DFT results

crystal & space group & case & method & result & measured \\
\hline
Mo₂V & I4/mmm & - & DFT-r2SCAN & formation energy -0.1 eV/atom & - \\
RhKS₂ & R3m & - & HSEsol+SOC & cell volume per atom 19 Å3/atom & - \\
YbNaSe₂ & P6₃/mmc & - & DFT-HSE06 & cell volume per atom 25 Å3/atom & YbNaSe2 (R-3m): volume 24.67 Å³/atom (298 K, diffraction) \\
Ge₂SnSiO₈ & Pmmm & -2% uniaxial strain along [001] & MACE-MPA-0 (machine-learned potential) & ΔE vs. the undeformed cell 5.035 meV per atom; stress along the uniaxial loading direction (positive for tension) -8.319 GPa & - \\